Calculated properties

DFT (r2SCAN) run on tetragonal Pt₂Cu₂InSn (I4mm) (remark: without LO-TO splitting) finished: highest Γ-point phonon frequency = 201 cm^-1
DFT (LDA) run on trigonal VTiSiC₃ (P3m1) finished: volume per atom = 11.2 Å3/atom
LDA (VWN) run on tetragonal Ti₃RuAg₄ (P4/mmm) finished: net magnetic moment μ = 0.07 μB per atom
r2SCAN+D3(BJ) run on trigonal ordered NbS₁.₂₅Se₀.₇₅ (P3m1) finished: compression modulus = 51 GPa
LDA (VWN) run on MgTiNi2 (Fm-3m), on the lattice of MgZrNi2 finished: D(E) averaged from about 0.2 eV below to about 0.2 eV above EF = 0.918 states/eV per atom, average Fermi velocity = 3.615 10⁵ m/s, highest spin moment of any atom = 0.000 Bohr magnetons
DFT (PBEsol) run on Li6SbAs (P4/nmm), 2 + 2 superlattice finished: volume per atom = 15.6 Å3/atom
MACE-MPA-0+D3(BJ) (machine-learned potential) run on laitakarite (Bi4Se3) (R-3m), -1.5% uniaxial strain along [1-100] finished: E(ε) − E(0) = 0.698 meV atom⁻¹, uniaxial stress (tension positive) = -0.479 GPa
DFT (r2SCAN) run on open-framework Si (Si24) (Cmcm), +1.12% shear strain between [010] and [001] (remark: without LO-TO splitting) finished: highest Γ-point phonon frequency = 535 cm^-1 [measured: unstrained Si (diamond cubic, Fd-3m): highest zone-centre phonon 520 cm⁻¹ (single crystal, micro-Raman)]
DFT (r2SCAN) run on tetragonal ordered GaSb₀.₃₇₅As₀.₆₂₅ (I4̄m2) finished: lattice thermal conductivity (κxx + κyy + κzz)/3 at 300 K = 22.54 W m⁻¹ K⁻¹, κ_lat ⊥ c at 300 K = 22.48 W m⁻¹ K⁻¹, lattice thermal conductivity in the c direction at 300 K = 22.66 W m⁻¹ K⁻¹, isotropic average of the lattice thermal conductivity tensor at 300 K in the absence of isotopic disorder = 22.93 W m⁻¹ K⁻¹
HSE06+BSE run on tetragonal CdHfN₂ (I4̄2d) finished: index of refraction at 589 nm (excitons included) = 2.678
DFT (PBEsol) run on Ca2Al2O5 (Fmmm) (remark: doubtful) finished: hole effective mass mh* harmonically averaged over directions = 1.266 m₀
MACE-MPA-0 (machine-learned potential) run on tetragonal RbKNa₂S₂ (P4mm) finished: volume per atom = 27.6 Å3/atom